According to GGA-PBE, chalcopyrite MgSiN$_2$ (-0.8% strain applied along the [001] axis) has a calculated E$_{gap}$ of 3.50 eV. In experiments on unstrained MgSiN2 (wurtzite-type superstructure, orthorhombic, Pna21), the band gap is 5.6 eV (powder, X-ray absorption and emission spectroscopy). At the PBE0@PBE level, BaAlGeH (P3m1) (-0.75% strain applied along the [0001] axis) shows a calculated E$_{gap}$ of 1.66 eV. At the optB88-vdW level, MoSSe (P3m1) shows a calculated E$_{gap}$ of 0.51 eV. Experiment gives MoSSe (P3m1) an optical gap of 1.68 eV (film, 1 layer, photoluminescence). At the HSEsol level, Sr$_2$CaO$_3$ (P$\bar{3}$m1) (biaxial ε$_∥$ = +1.2%, (0001) plane) shows a calculated E$_{gap}$ of 4.75 eV. At the LDA level, CaReH9 (P63/mmc) shows a calculated E$_{gap}$ of 2.74 eV. At the GGA-PBE level, SnSi$_5$C$_6$ (Cm) (biaxial ε$_∥$ = -2%, (001) plane) shows a calculated E$_{gap}$ of 1.28 eV. At the GW (G0W0@PBE) level, InCu$_7$O$_4$ (C2/m) shows a calculated E$_{gap}$ of 0.58 eV. According to HSE06, TiSnS$_4$ (P$\bar{3}$m1) (biaxial ε$_∥$ = +0.8%, (0001) plane) has a calculated E$_{gap}$ of 0.98 eV. According to PBEsol0, ordered HgS$_{0.2}$Te$_{0.8}$ (R3m) has a calculated E$_{gap}$ of 0.55 eV. According to AM05, ordered AlP$_{0.5}$As$_{0.5}$ (R3m) (biaxial ε$_∥$ = -0.5%, (0001) plane) has a calculated E$_{gap}$ of 1.26 eV. At the r²SCAN level, Mg$_2$GeSiO$_6$ (Cc) shows a calculated E$_{gap}$ of 4.08 eV. According to HSE06, In3P2As (I-4m2) has a calculated E$_{gap}$ of 0.88 eV. According to HSE06@PBE, β-Si$_3$N$_4$ (P6$_3$/m) (at p = 4 GPa) has a calculated E$_{gap}$ of 5.84 eV. In experiments on Si3N4 (amorphous) at ambient pressure, the band gap is 5.0 eV (stoichiometric). At the GLLB-SC level, ordered Sn$_{0.125}$Si$_{0.875}$ (Cm) shows a calculated E$_{gap}$ of 0.44 eV. At the LDA level, ordered NiGe$_{0.5}$Si$_{0.5}$ (P2$_1$/m) (biaxial ε$_∥$ = +0.8%, (100) plane) shows a calculated E$_{gap}$ of 0.00 eV. According to HSE06@PBE, ordered Al$_{0.25}$In$_{0.75}$P (P$\bar{4}$3m) (+2% axial strain along [110] at fixed cross-section) has a calculated E$_{gap}$ of 1.79 eV. When Al0.25In0.75P (alloy, P63mc) is measured, the band gap is 2.05 eV (nanostructure, 300 K, cathodoluminescence).